{"compound": "WMn₂O₅", "space_group": "C2/c, #15", "method": "r²SCAN+U", "mean atomic volume [Å³/atom]": 12}
{"compound": "BeB₃N₄", "space_group": "P4̄3m, #215", "method": "r²SCAN", "mean atomic volume [Å³/atom]": 6}
{"compound": "RhCo₃Si₂", "space_group": "Pmn2₁, #31", "method": "r²SCAN", "mean atomic volume [Å³/atom]": 11}
{"compound": "CoVWN4", "space_group": "I-4", "method": "r²SCAN", "mean atomic volume [Å³/atom]": 13}
{"compound": "BiSnHg₂Cs₃", "space_group": "P2₁/m, #11", "method": "r²SCAN", "mean atomic volume [Å³/atom]": 47}
{"compound": "nickeline (nickel arsenide)", "space_group": "P6₃/mmc, #194", "system": "no spin", "method": "r²SCAN+rVV10", "mean atomic volume [Å³/atom]": 14, "experiment": "NiAs (P63/mmc): volume = 14.07 Å³/atom (diffraction)"}
{"compound": "MoNi₂O₆", "space_group": "C222, #21", "method": "r²SCAN+U", "mean atomic volume [Å³/atom]": 14}
{"compound": "OsRhYS₅", "space_group": "P6₃mc, #186", "method": "r²SCAN+rVV10", "mean atomic volume [Å³/atom]": 19}
{"compound": "ZrRhTe₄", "space_group": "P3̄m1, #164", "method": "r²SCAN+rVV10", "mean atomic volume [Å³/atom]": 27}
{"compound": "Rh₂Se₃", "space_group": "Pbcn, #60", "method": "r²SCAN+rVV10", "mean atomic volume [Å³/atom]": 18}
{"compound": "Mn₂MoC", "space_group": "C222₁, #20", "method": "r²SCAN", "mean atomic volume [Å³/atom]": 12}
{"compound": "RuTi₂O₆", "space_group": "Pmn2₁, #31", "method": "r²SCAN+U", "mean atomic volume [Å³/atom]": 11}